Simulation summary

With SCAN+rVV10, we obtain for tetragonal MgSr3Se2S2 (P4mm, No. 99) (SL with (m, n) = (2, 2)) an orientationally averaged effective hole mass (harmonic average) of 0.523 m_e.
With PET-OMat-S (machine-learned potential), we obtain for orthorhombic Au5Cr (Cmmm, No. 65) a formation energy per atom of 0.01 eV per atom.
With RPA@r2SCAN, we obtain for AgAlO2 (P63/mmc) a formation energy per atom of -2.22 eV per atom.
With vdW-DF-cx, we obtain for hexagonal NbHfCSe (P-6m2, No. 187) a theoretical bandgap energy of 0.00 eV.
With SCAN+rVV10, we obtain for tetragonal SnCu2MgSe4 (P-42m, No. 111) an electronic DOS in a window of about ±0.4 eV centered on the Fermi energy of 0.233 states/eV per atom.
With PBEsol, we obtain for monoclinic Co2PtCuO4 (P2/c, No. 13) (SL with (m, n) = (2, 2)) a cell volume per atom of 9.9 Å³/atom.
Experiment gives CaIrO3 (Cmcm) a band gap of 0.34 eV (post-perovskite, resistivity). With HSEsol, we obtain for CaIrO3 (Cmcm) a theoretical bandgap energy of 0.00 eV.
Calculations on orthorhombic Pt3Al3Nb2 (Pmmn, No. 59) (SL with (m, n) = (2, 2)) with r2SCAN yield a density of 11.27 g cm⁻³, a ⟨d_NN⟩ of 2.668 Å, an a-axis lattice constant of 3.929 Å, a cell length b of 8.144 Å, a length of lattice vector c of 7.843 Å and a mean nearest-neighbour (NN) distance of aluminum for a coordination number of 12 of 2.815 Å.